{"compound": "As2Cs2Si", "space_group": "Ibam, orthorhombic", "method": "r2SCAN+rVV10", "formation energy from the elements [eV per atom]": -0.63}
{"compound": "Al2S3", "space_group": "P31c, trigonal", "experimental value": "Al2S3 (P61): formation enthalpy = -724 kJ/mol (single crystal, 298 K)", "method": "vdW-DF3-opt2", "formation energy from the elements [eV per atom]": -1.14}
{"compound": "EuIn2Ga8HfF36", "space_group": "C2", "method": "DFT-r2SCAN", "formation energy from the elements [eV per atom]": -3.05}
{"compound": "Bi7NiZr3", "space_group": "Pnma, orthorhombic", "method": "DFT-r2SCAN", "formation energy from the elements [eV per atom]": -0.27}
{"compound": "N4YZr3", "space_group": "P63mc, hexagonal", "method": "DFT-r2SCAN", "formation energy from the elements [eV per atom]": -1.87}
{"compound": "EuRu2P2", "space_group": "I4/mmm", "method": "DFT-r2SCAN", "formation energy from the elements [eV per atom]": -1.07}
{"compound": "CsPt3Sc", "space_group": "P-3m1, trigonal", "method": "r2SCAN+rVV10", "formation energy from the elements [eV per atom]": -0.80}
{"compound": "CdHfO8Rb4Y2", "space_group": "C2/m, monoclinic", "method": "r2SCAN+rVV10", "formation energy from the elements [eV per atom]": -2.68}
{"compound": "O3RbReS", "space_group": "P21/c, monoclinic", "method": "DFT-r2SCAN", "formation energy from the elements [eV per atom]": -1.69}
{"compound": "ZnBeScAlO5", "space_group": "Pbam", "method": "DFT-r2SCAN", "formation energy from the elements [eV per atom]": -2.90}
{"compound": "AlDyO3 perovskite", "experimental value": "formation enthalpy = -3.72 eV/atom (perovskite, 298 K)", "method": "r2SCAN+rVV10", "formation energy from the elements [eV per atom]": -3.74}
{"compound": "Ba9K4Na14O18", "space_group": "P4mm, tetragonal", "method": "r2SCAN+rVV10", "formation energy from the elements [eV per atom]": -1.93}
{"compound": "Sc5Se2Te6", "space_group": "C2/m, monoclinic", "method": "r2SCAN+rVV10", "formation energy from the elements [eV per atom]": -1.45}
{"compound": "AsB2P", "space_group": "Pna21, orthorhombic", "method": "r2SCAN+rVV10", "formation energy from the elements [eV per atom]": -0.29}
{"compound": "CuHgInTe3", "space_group": "Cm, monoclinic", "method": "r2SCAN+rVV10", "formation energy from the elements [eV per atom]": -0.27}
{"compound": "As2Se5", "space_group": "Fdd2, orthorhombic", "method": "r2SCAN+rVV10", "formation energy from the elements [eV per atom]": -0.04}
{"compound": "BiOS", "space_group": "I4/mmm, tetragonal", "method": "r2SCAN+rVV10", "formation energy from the elements [eV per atom]": -0.92}
{"compound": "InOSc", "space_group": "R-3m, rhombohedral", "method": "DFT-r2SCAN", "formation energy from the elements [eV per atom]": -2.21}
{"compound": "Pb2Se3", "space_group": "C2/m, monoclinic", "method": "r2SCAN+rVV10", "formation energy from the elements [eV per atom]": -0.42}
{"compound": "GaMg3N", "space_group": "Pm-3m, cubic", "method": "DFT-r2SCAN", "formation energy from the elements [eV per atom]": -0.45}
{"compound": "Mg9O12V2", "space_group": "C2/m, monoclinic", "method": "r2SCAN+U", "formation energy from the elements [eV per atom]": -2.90}
{"compound": "RbCdBr3", "space_group": "Pnma", "experimental value": "formation enthalpy = -727 kJ/mol (by solution calorimetry)", "method": "r2SCAN+rVV10", "formation energy from the elements [eV per atom]": -1.46}
{"compound": "BeF6Sn", "space_group": "R-3, rhombohedral", "method": "DFT-r2SCAN", "formation energy from the elements [eV per atom]": -2.91}
{"compound": "ordered Ta0.75Nb0.25O5As", "space_group": "P21, monoclinic", "method": "DFT-r2SCAN", "formation energy from the elements [eV per atom]": -2.20}